Compound  Space group  Theory  Result  lab value
monoclinic AlWO4  C2/m  HSE06  theoretical least direct gap 2.40 eV  -
LaAuO2  P63/mmc  r2SCAN  theoretical least direct gap 2.96 eV  -
trigonal K2SiF6  P-3m1  HSE06  theoretical least direct gap 10.04 eV  K2SiF6 (Fm-3m): optical gap 9.6 eV (powder, 7.3 K, exciton peak in synchrotron VUV luminescence excitation spectrum)
rhombohedral Pb5Po3Se2  R-3m  HSE06  theoretical least direct gap 0.66 eV  -
monoclinic TaOCl2  C2/m  HSE06+D3  theoretical least direct gap 1.92 eV; density 5.73 g/cm³  -
monoclinic BaPbBr3Cl  P21/m  HSE06  theoretical least direct gap 4.29 eV; theoretical band gap with spin-orbit coupling 3.48 eV  -
Ge2Cl3F  Cm  HSE06  theoretical least direct gap 2.30 eV  -
Th2GeN2Te2  R-3m  HSE06  theoretical least direct gap 1.80 eV; theoretical band gap with spin-orbit coupling 1.40 eV  -
trigonal In3AsTe2Br2  P3m1  HSE06  theoretical least direct gap 1.66 eV  -
monoclinic LiLa2SbO6  C2/m  r2SCAN  theoretical least direct gap 4.94 eV  -
KLiTe  P4/nmm  HSE06  theoretical least direct gap 3.28 eV  -
monoclinic Cd2Ta(BO3)3  C2/c  HSE06  theoretical least direct gap 4.74 eV  -